WVC2 (Pmm2, orthorhombic) by DFT-PBEsol → cell parameter a 2.760 Å, unit-cell edge length b 2.854 Å, unit-cell edge length c 4.934 Å, ρ_calc 11.06 g/cm³, average nearest-neighbour interatomic distance 2.140 Å, smallest first-neighbour distance of carbon 2.133 Å
Cd2SSe (Cm, monoclinic) by DFT-PBE → cell parameter a 22.30 Å, unit-cell edge length b 4.292 Å, unit-cell edge length c 7.000 Å, ρ_calc 4.994 g/cm³, average nearest-neighbour interatomic distance 2.599 Å, conventional unit-cell parameter β 90.00 °
TbTiFe11C (Imm2, orthorhombic) by DFT-PBE → cell parameter a 4.836 Å, unit-cell edge length b 8.535 Å, unit-cell edge length c 8.475 Å
BaIr2P2 (I4/mmm, tetragonal) by DFT-PBEsol → cell parameter a 3.940 Å, unit-cell edge length c 12.52 Å, ρ_calc 9.976 g/cm³, average nearest-neighbour interatomic distance 2.552 Å [experimental value: a = 3.946, c = 12.572 Å (diffraction)]
PtSeTe (P3m1, trigonal) by rev-vdW-DF2 → cell parameter a 3.940 Å, unit-cell edge length c 5.047 Å, ρ_calc 9.831 g/cm³, average nearest-neighbour interatomic distance 2.625 Å, smallest first-neighbour distance of selenium 2.603 Å, longest Se bond length in the first coordination shell 2.603 Å
InGaNSb (P3m1, trigonal) by DFT-PBEsol → cell parameter a 3.875 Å, unit-cell edge length c 6.588 Å, ρ_calc 6.208 g/cm³, average nearest-neighbour interatomic distance 2.183 Å, smallest first-neighbour distance of gallium 1.933 Å, longest Ga bond length in the first coordination shell 1.933 Å
4H-SiC, biaxially strained by +0.75% in the (0001) plane by DFT-PBE → cell parameter a 3.117 Å, unit-cell edge length c 10.11 Å, ρ_calc 3.129 g/cm³, average nearest-neighbour interatomic distance 1.903 Å, smallest first-neighbour distance of carbon 1.900 Å, longest C bond length in the first coordination shell 1.907 Å [experimental value: unstrained SiC (4H, P63mc): a = 3.1 Å, density = 3.16 g/cm³]
W2MoReS8 (P3m1, trigonal), pressure: 8 GPa by PBE+D3(BJ) → cell parameter a 3.079 Å, unit-cell edge length c 22.77 Å, ρ_calc 8.052 g/cm³, average nearest-neighbour interatomic distance 2.381 Å, smallest first-neighbour distance of molybdenum 2.374 Å, longest Mo bond length in the first coordination shell 2.377 Å